{"compound": "ordered SrZr0.5Ti0.5O3", "space_group": "I4/m, tetragonal", "method": "DFT-PBEsol", "unit-cell parameter a [angstrom]": 5.618, "unit cell dimension c [angstrom]": 8.085, "calculated density [g/cm^3]": 5.340, "average nearest-neighbor distance [angstrom]": 2.099}
{"compound": "ordered Hf0.5Zr0.5N", "space_group": "Pmmn, orthorhombic", "system": "(001) plane strained biaxially by +1%", "method": "DFT-r2SCAN", "unit-cell parameter a [angstrom]": 3.192, "lattice parameter b [angstrom]": 5.503, "unit cell dimension c [angstrom]": 5.450, "calculated density [g/cm^3]": 10.33, "average nearest-neighbor distance [angstrom]": 2.260, "minimum distance from Hf to its nearest neighbors [angstrom]": 2.246}
{"compound": "Rb3MnF7", "space_group": "P4/mbm, tetragonal", "method": "PBE+U", "unit-cell parameter a [angstrom]": 8.216, "unit cell dimension c [angstrom]": 5.988, "lab value": "a = 8.05, c = 5.89 Å (diffraction)"}
{"compound": "Mg4AuBi2Sb3", "space_group": "Pm, monoclinic", "system": "uniaxial [100] strain of -1.2%", "method": "DFT-PBE", "unit-cell parameter a [angstrom]": 7.348, "lattice parameter b [angstrom]": 4.779, "unit cell dimension c [angstrom]": 8.784, "calculated density [g/cm^3]": 5.813, "average nearest-neighbor distance [angstrom]": 2.827, "minimum distance from Au to its nearest neighbors [angstrom]": 2.647}